Calculations on lithium silver iodide (Li2AgI3) [Cmc2_1] with DFT-HSE06 yield a volume of 33.9 Å³/atom.

With MS2, we obtain for strontium dioxide [I4/mmm] a volume of 14.0 Å³/atom. Experiment gives it a volume of 13.76 Å³/atom (diffraction).

Calculations on MoSnBe3Ag6SiTe12 [Cm] with r²SCAN+rVV10 (remark: the magnetic order is undecided) yield a largest atomic moment of 1.47 μB, a magnetisation of 0.03 T and a lead of parallel spins over the best other order of -3 meV per magnetic atom.

With RPA on RPBE's orbitals, for r²SCAN's lowest face, we obtain for radium hafnium oxide (RaHfO3) [Pm-3m] a surface energy by the RPA of 1.29 J/m².

Calculations on the (1 0 0) surface of LuAuAl2 intermetallic [P4/mmm] with DFT-PBEsol yield a surface energy of 1.30 J/m2.

With r²SCAN+rVV10, we obtain for GaBeHgCuTe4 [I-4] a volume of 27.4 Å³/atom.

Calculations on a copper strontium tin selenide(0 3 1) slab [Ama2] with DFT-r2SCAN (remark: may be polar) yield a surface energy of 0.42 J/m2.

With DFT-r2SCAN, we obtain for Ti10Ge5N18 [Cm] a formation energy of -1.18 eV/atom.

Calculations on layered LiCoO2 [R-3m] with two-component LDA yield a positron lifetime in the perfect crystal of 127 ps.

With r²SCAN+rVV10, we obtain for calcium beryllium antimonide (CaBe2Sb2) [P-3m1] a formation energy of -0.40 eV/atom.

Calculations on Nb3WIr2Pt6 intermetallic [C2] with DFT-r2SCAN yield a density of 17.96 g/cm³, a cohesive energy of 6.90 eV/atom and a states at Fermi level of 0.56 per eV per atom.

Calculations on CsCl-type thallium monochloride with r²SCAN+rVV10 yield a formation energy of -1.21 eV/atom. Experiment gives it a formation enthalpy of -204.9 kJ/mol (298 K).

With DFT-r2SCAN, we obtain for V6Al4MgLiO16 [R3m] a density of 4.21 g/cm³, an energy above competing phases of 27 meV/atom, a cohesive energy of 6.13 eV/atom and a states at Fermi level of 0.18 per eV per atom.

With r²SCAN+rVV10, we obtain for Hf4ZnPb2 intermetallic [I4/mmm] a volume of 23.7 Å³/atom.

Calculations on La4Cu2Te3 [Cmc21] with DFT-r2SCAN yield a volume of 29.9 Å³/atom.

Calculations on Nb2TeSe3I4 [Cm] with r²SCAN+rVV10 yield a volume of 31.0 Å³/atom.

With r²SCAN+U, we obtain for manganese vanadium oxide (MnV2O7) [Cc] (remark: the magnetic order is undecided) a net magnetic moment of 0.00 μB/atom.

With DFT-r2SCAN, we obtain for the (101) surface of MoNiB [Pnma] (no spin) a surface energy of 3.30 J/m2.

Calculations on the (0 1 3) surface of lanthanum titanium nitride (La2TiN3) [Immm] with DFT-r2SCAN yield an ionization energy of 2.88 eV.

Calculations on Pd6Pt19Cu7 [R32] with DFT-r2SCAN yield a density of 17.15 g/cm³, a cohesive energy of 5.08 eV/atom and a states at Fermi level of 1.149 per eV per atom.

With an optimally tuned hybrid (PBE-based, with a spin-orbit correction), we obtain for Ba4Sb2O [P4/nmm] a calculated excess of the least direct gap over the band gap, by the optimally tuned hybrid of 0.00 eV.

Calculations on Chevrel-phase PuMo6Se8 [R-3] with DFT-r2SCAN yield a formation energy of -0.83 eV/atom.

Calculations on lead niobium fluoride (PbNbF7) [Pa-3] with DFT-r2SCAN yield a density of 6.35 g/cm³, an energy above competing phases of -68 meV/atom and a cohesive energy of 4.83 eV/atom.

With HSEsol, we obtain for RbAs3O6 [P-1] a formation energy of -1.41 eV/atom.

Calculations on Ni14Zr7Y14CsSi14Cl14 [P-3] with r²SCAN+rVV10 yield a volume of 23.3 Å³/atom.

With DFT-r2SCAN, we obtain for tin niobium oxide (Sn2Nb2O7) [P2/c] a density of 5.15 g/cm³, an energy above competing phases of 35 meV/atom and a cohesive energy of 5.91 eV/atom.

With DFT-r2SCAN, we obtain for a rhodium orthophosphate(1 1 0) slab [Pnma] a surface energy of 1.32 J/m2.

Calculations on NbCsOF4 [C2] with rev-vdW-DF2 yield a net magnetic moment of 0.00 μB/atom.

With DFT (LDA), we obtain for Th2Si3S [Cmcm] a formation energy of -0.97 eV/atom.

With RPA, on RPBE's structures, we obtain for the (0001) surface of Hf3Zr9O4 [R32] an adsorption energy of CO in the RPA of -2.87 eV.

With DFT-r2SCAN, we obtain for rubidium niobium oxide (RbNb2O4) [Pmmn] (remark: the magnetic order is undecided) a largest atomic moment of 0.15 μB, a magnetisation of 0.00 T, a size of the spin polarisation at Fermi level of 90 % and a lead of parallel spins over the best other order of 0.1 meV per magnetic atom.

Calculations on a neutral oxygen monovacancy (V_O) in BaCa2As2O8 [R-3] with DFT-HSE06 yield a change of the net moment by a vacancy of 0.00 μB.